Calculated properties

According to r2SCAN, rhombohedral MnLiF3 in No. 161 has a cell volume per atom of 10.9 Å3/atom. According to r2SCAN, monoclinic Gd2Rb3O5 in No. 10 has a cell volume per atom of 22.1 Å3/atom. According to r2SCAN, tetragonal Mn3Li2O4 in No. 81 has a cell volume per atom of 11.3 Å3/atom. According to HSE06, tetragonal AlBe2NaSe4 in No. 82 has a cell volume per atom of 21.2 Å3/atom. According to PBE, hexagonal Hf5Si3 in No. 193 has a cell volume per atom of 18.6 Å3/atom. According to r2SCAN, orthorhombic In2ZnPt in No. 63 has a cell volume per atom of 19.9 Å3/atom. At the HSEsol level, tetragonal ordered Mg0.75Cd0.25S in No. 121 shows a cell volume per atom of 22.9 Å3/atom. According to PBE, double perovskite ReMgSr2O6 has a cell volume per atom of 12.6 Å3/atom. Experimentally, ReMgSr2O6 (I4/mmm) has a volume of 12.30 Å³/atom (diffraction).